First-principles data

[DFT (LDA)] SnSrNa2Cl6 [R3]: volume = 26.1 Å^3/atom
[DFT (PBEsol)] CsAu2F3 [Immm]: ΔHf = -1.01 eV per atom
[DFT (LDA)] GaIn2Zr [I4/mmm], 1.5 GPa: lowest zone-center optical phonon frequency (negative if imaginary) = 90.28 cm-1
[DFT (PBEsol)] TaW3Mo4 [Pmmm]: ΔHf = -0.08 eV per atom
[PET-OMat-S (machine-learned potential)] Cu2GeS3 [Cmc21]: ΔHf = -0.33 eV per atom; vs expt.: Cu2GeS3 (Cc): formation enthalpy = -213.7 kJ/mol (298 K, EMF)
[HSE12s] Y2C electride: calculated electronic band gap = 0.00 eV; vs expt.: band gap = 0 eV (metallic, no gap)
[PET-OMat-S (machine-learned potential)] YCaSbS [R3m]: C44 = 38.97 GPa, VRH Poisson's ratio = 0.247, aggregate compressional wave velocity VP = 4.604 km/s, transverse sound velocity vt of the polycrystalline aggregate = 2.668 km/s, Debye temperature (elastic) = 293.6 K
[BEEF-vdW] CsCl-type LaMg: volume = 31.4 Å^3/atom; vs expt.: volume = 31.17 Å³/atom (diffraction)